{"formula": "CoAgAl₂", "sg": "P-3m1", "case": "(11-20) surface plane, thickness t = 8.5 Å", "xc": "HSE06", "magnetic moment [Bohr magnetons per atom]": 0.35}
{"formula": "CaIrO3-type NaCoF₃", "case": "(110) surface plane, thickness t = 5.7 Å", "xc": "HSE06", "magnetic moment [Bohr magnetons per atom]": 0.60}
{"formula": "TiFePt2", "case": "(100) film, about 8 Å thick ({110} on the underlying tetragonal axes)", "xc": "LDA", "remark": "doubtful", "magnetic moment [Bohr magnetons per atom]": 0.55}
{"formula": "Sn₂NiF₆", "sg": "P-3", "case": "(10-10) surface plane, thickness t = 10.1 Å", "xc": "r²SCAN+rVV10", "magnetic moment [Bohr magnetons per atom]": 0.22}
{"formula": "monoclinic La₂MnNiO₆", "case": "(010) surface plane, thickness t = 10.8 Å", "xc": "BEEF-vdW", "magnetic moment [Bohr magnetons per atom]": 0.50}
{"formula": "CrMn₂Ni₅", "sg": "I4/mmm", "xc": "PBEsol", "remark": "doubtful", "magnetic moment [Bohr magnetons per atom]": 0.66}
{"formula": "FeIr₂", "sg": "C2/m", "case": "(001) surface plane, thickness t = 12.1 Å", "xc": "PBEsol", "remark": "not the ground state", "magnetic moment [Bohr magnetons per atom]": 0.76}
{"formula": "cupric molybdate", "sg": "Cmcm", "case": "(110) surface plane, thickness t = 9.6 Å", "xc": "MGGAC", "magnetic moment [Bohr magnetons per atom]": 0.17}
{"formula": "Sr₂NiO₃Cl", "case": "thin film exposing the (100) face, with a thickness of about 8 Å", "xc": "HSE12", "magnetic moment [Bohr magnetons per atom]": 0.14}
{"formula": "BaOsFeO₆", "sg": "P312", "case": "(11-20) surface plane, thickness t = 7.6 Å", "xc": "vdW-DF-C09", "magnetic moment [Bohr magnetons per atom]": 0.51}
{"formula": "Pt₅NiCu₄", "sg": "P4/mmm", "case": "(110) surface plane, thickness t = 7.7 Å", "xc": "HSE06", "magnetic moment [Bohr magnetons per atom]": 0.18}
{"formula": "Pt₄Ni", "sg": "I4/m", "case": "(110) surface plane, thickness t = 8.6 Å", "xc": "BEEF-vdW", "magnetic moment [Bohr magnetons per atom]": 0.32}
{"formula": "SrEuCa₁₂", "sg": "R-3", "xc": "LDA (VWN)", "magnetic moment [Bohr magnetons per atom]": 0.55}
{"formula": "TiIr₂RhAl₄", "sg": "R-3m", "xc": "PBEsol", "remark": "not the ground state", "magnetic moment [Bohr magnetons per atom]": 0.17}
{"formula": "Ti₄Fe₄CoIr₃In₄", "sg": "P-43m", "xc": "PBEsol", "magnetic moment [Bohr magnetons per atom]": 0.02}
{"formula": "Tb₂Mo₃Si₄", "sg": "P2₁/c", "xc": "PBEsol", "magnetic moment [Bohr magnetons per atom]": 1.31}
{"formula": "Fe₇Co₂", "sg": "P-3m1", "case": "(10-10) surface plane, thickness t = 10.3 Å", "xc": "HSE06", "magnetic moment [Bohr magnetons per atom]": 2.64}
{"formula": "ZrTiAs", "case": "thin film exposing the (100) face, around 8 angstroms thick, outermost titanium swapped out for vanadium", "xc": "PBEsol", "magnetic moment [Bohr magnetons per atom]": 0.27}
{"formula": "MoCo3", "sg": "Pmmn", "case": "(100) surface, 6.0 Å film", "xc": "optB88-vdW", "magnetic moment [Bohr magnetons per atom]": 0.50}
{"formula": "ThCr2Si2-type TbFe₂Ge₂", "xc": "HSE06", "remark": "doubtful: the run may have ended in a false, metastable or unconverged electronic or spin state", "magnetic moment [Bohr magnetons per atom]": 2.26, "measured": "saturation moment per atom 1.7 μB (in a saturating field, along c, 2 K, SQUID magnetisation at 70 kOe)"}
{"formula": "CsCuF₃", "sg": "P4/mbm", "case": "(101) surface plane, thickness t = 10.0 Å", "xc": "PBEsol", "magnetic moment [Bohr magnetons per atom]": 0.07}
{"formula": "Y₂MnAsO₈", "sg": "I-4m2", "case": "(100) surface plane, thickness t = 10.6 Å", "xc": "LDA", "magnetic moment [Bohr magnetons per atom]": 0.17}
{"formula": "M-type gadolinium orthotantalate", "sg": "C2/c", "case": "(010) surface plane, thickness t = 16.5 Å", "xc": "EV93", "magnetic moment [Bohr magnetons per atom]": 1.17}
{"formula": "K3TiCl6", "sg": "R-3", "xc": "HISS", "magnetic moment [Bohr magnetons per atom]": 0.10}
{"formula": "MnCoNi₂", "sg": "I4/mmm", "case": "(100) surface plane, thickness t = 5.2 Å", "xc": "PBEsol", "magnetic moment [Bohr magnetons per atom]": 1.57}
{"formula": "Co₅Ni₂", "sg": "C2/m", "case": "(001) surface plane, thickness t = 10.8 Å", "xc": "PBEsol", "magnetic moment [Bohr magnetons per atom]": 1.41}
{"formula": "thulium", "sg": "Fm-3m", "xc": "PBEsol+SOC", "magnetic moment [Bohr magnetons per atom]": 0.92, "measured": "Tm (P63/mmc): saturation moment per atom 7.14 μB (extrapolated to 0 K)"}
{"formula": "ScCr2Te4", "sg": "C2/m", "case": "(001) surface, 6.1 Å film", "xc": "PBEsol+SOC", "magnetic moment [Bohr magnetons per atom]": 0.35}
{"formula": "FeRh2Sn", "sg": "I4/mmm", "xc": "HSE03", "magnetic moment [Bohr magnetons per atom]": 1.06, "measured": "saturation moment per atom 0.76 μB (tetragonally distorted Heusler, from low-field study)"}
{"formula": "CaCo₂P₂", "sg": "P4/nmm", "case": "(100) surface plane, thickness t = 3.8 Å", "xc": "BEEF-vdW", "magnetic moment [Bohr magnetons per atom]": 0.21}
{"formula": "Ti₂Cr₂CuTe₈", "sg": "Imm2", "xc": "HSE06", "magnetic moment [Bohr magnetons per atom]": 0.45}
{"formula": "FePt₄", "sg": "R-3m", "case": "(10-11) surface plane, thickness t = 9.4 Å", "xc": "MS-PBEl", "magnetic moment [Bohr magnetons per atom]": 0.76}